compound & space group & case & method & remark & total (electronic + ionic) dielectric constant & expt. \\
\hline
rhombohedral AuSr$_2$O$_2$I & R$\bar{3}$m, #166 & - & PBEsol & - & 9 & - \\
rhombohedral LaAsO$_3$ & R3m, #160 & - & r2SCAN+D3(BJ) & doubtful: it relaxed to a cell whose proportions differ from the given one's by over 8% & 8 & - \\
AgAl2AsSe2 & I-4m2 & - & PBEsol & doubtful & 10 & - \\
AlVO4 & I41/amd & - & PBEsol & - & 10 & - \\
rhombohedral NbRb$_3$SeTe$_3$ & R3m, #160 & - & PBEsol & doubtful & 9 & - \\
trigonal B$_2$PAs & P3m1, #156 & (0001)-plane biaxial strain: +2.4%, cell clamped out of plane & PBEsol & - & 10 & - \\
rhombohedral ULi$_6$O$_6$ & R$\bar{3}$m, #166 & - & PBEsol & - & 7 & - \\
tetragonal Zn$_5$SeTe$_4$ & I$\bar{4}$, #82 & - & PBEsol & doubtful & 11 & - \\
monoclinic BiO$_2$ & C2/c, #15 & - & PBEsol & - & 30 & - \\
trigonal IrZnCsCl$_6$ & P312, #149 & - & PBEsol & - & 6 & - \\
orthorhombic Sn$_3$HfO$_8$ & Cmmm, #65 & (100)-plane biaxial strain: -2.25%, cell clamped out of plane & PBEsol & - & 14 & - \\
rhombohedral ZnMgO$_2$ & R$\bar{3}$m, #166 & - & PBEsol & - & 16 & - \\
C16H22Br6F2As2Sn & P-1 & - & r2SCAN+D3(BJ) & - & 4 & - \\
α-Li$_3$N & - & - & PBEsol & doubtful & 11 & static permittivity = 6 (along c, infrared reflectivity) \\
tetragonal AlCd$_2$CuTe$_4$ & I$\bar{4}$2m, #121 & - & PBEsol & doubtful & 12 & - \\
monoclinic Hf$_2$ZrBaO$_7$ & C2, #5 & - & PBEsol & - & 23 & - \\